Calculated properties

In experiments on Al2SiO2N2 (beta-sialon, P63/m), the band gap is 5.0 eV (ceramic). We ran HSE06 on monoclinic Al2SiO2N2 [P21/m, No. 11] and found that its calculated lowest direct bandgap is 3.95 eV.

When Ra2PdTeO6 [Fm-3m] is calculated with HSE06, the calculated lowest direct bandgap is 1.77 eV and the density is 8.84 g/cm³.

When Mg2InSbTe2 [P3m1] is calculated with HSE06, the calculated lowest direct bandgap is 1.36 eV.

When Sn3S2I2 [C2/m] is calculated with HSEsol, the calculated lowest direct bandgap is 1.02 eV, the calculated fundamental gap including spin–orbit effects is 0.95 eV, the density is 4.86 g/cm³ and the E_hull (compound itself excluded from the hull) is 52 meV per atom.